{"formula": "LaCuOSe(100) surface", "sg": "P4/nmm", "case": "8.1 Å thick", "xc": "rVV10", "CBM depth below vacuum [eV]": 2.54}
{"formula": "ZrTiO4", "sg": "C2/m", "case": "(100) surface, 10.1 Å film", "xc": "rigid-ion Morse (force field)", "surface energy γ [J m⁻²]": 1.63}
{"formula": "trigonal Se", "sg": "P3221", "measured": "band gap 1.8 eV (298 K)", "xc": "HSE06 hybrid DFT", "theoretical widest gap in the density of states around EF [eV]": 1.152, "theoretical gap between the highest occupied and lowest unoccupied levels [eV]": 1.152}
{"formula": "Ge2Si3", "sg": "C2/m", "case": "B substituting for Si (next to 4 Ge), 1 in 18", "xc": "DFT-LDA", "remark": "doubtful", "substitutional energy [eV]": 0.78}
{"formula": "CdHg₃Te₄", "sg": "P-43m", "xc": "SevenNet-l3i5+D3(BJ) (machine-learned potential)", "maximum phonon frequency at Γ (simulation cell) [cm^-1]": 145.1, "enthalpy of mixing ΔH_mix from the F-43m end members HgTe and CdTe [meV/atom]": 2.429}
{"formula": "Ni", "measured": "ordered moment 0.62 μB (for Ni, neutron scattering)", "xc": "GGA-PBE", "DOS within ~0.2 eV of EF [states/eV per atom]": 1.581, "mean magnitude of the group velocity on the Fermi surface [10⁵ m/s]": 2.976, "spin polarization P close to the Fermi level [%]": -78.96, "largest local spin magnetic moment μ_spin [μB]": 0.697}
{"formula": "YSc4N5", "sg": "C2/m", "case": "(100) surface, 9.4 Å film", "xc": "revPBE", "IP [eV]": 3.26}
{"formula": "altaite (PbTe)", "case": "(001) slab, 12.9 Å thick", "measured": "PbTe (Fm-3m): ionisation energy 5 eV (photoemission threshold)", "xc": "optB88-vdW", "IP [eV]": 4.91}
{"formula": "HfMoN₂", "sg": "P-6m2", "xc": "PET-OMAD-S (machine-learned potential)", "Hill-averaged shear modulus GH [GPa]": 170.9, "isotropic Young's modulus in the Voigt–Reuss–Hill (VRH) scheme [GPa]": 428.2, "second-order elastic constant C11 [GPa]": 515.5, "second-order elastic constant C12 [GPa]": 149.9, "second-order elastic constant C13 [GPa]": 170.8, "second-order elastic constant C33 [GPa]": 592.3}
{"formula": "Si₂CGe", "sg": "R3m", "xc": "AM05", "remark": "doubtful", "DOS within ~0.4 eV of EF [states/eV per atom]": 0.253}
{"formula": "BaSi₂(110) surface", "sg": "I4₁/amd", "case": "6.6 Å thick", "xc": "GGA-PBE", "surface energy γ [J m⁻²]": 0.53}
{"formula": "Cu", "sg": "Fm-3m", "case": "(111) surface, 16.4 Å film", "xc": "GGA-PBE", "DOS within ~0.2 eV of EF [states/eV per atom]": 0.309}
{"formula": "Mg₃ZnSi₄N₈", "sg": "P1", "xc": "BLYP", "electron effective mass m* [m_e]": 0.33}
{"formula": "GeSb₂SeTe₃", "sg": "R3m", "case": "nanosheet, 1L", "xc": "r2SCAN+rVV10", "remark": "doubtful", "IP [eV]": 4.52}
{"formula": "Co3Fe2Ni", "sg": "Pmm2", "xc": "GGA-PBE", "magnetic moment per atom [μB per atom]": 1.76}
{"formula": "Hg₂AsI", "sg": "R3m", "case": "selenium incorporated on the iodine sublattice, on 1 of 7 sublattice sites", "xc": "PET-MAD-S 1.6 (machine-learned potential)", "substitutional energy [eV]": 0.08}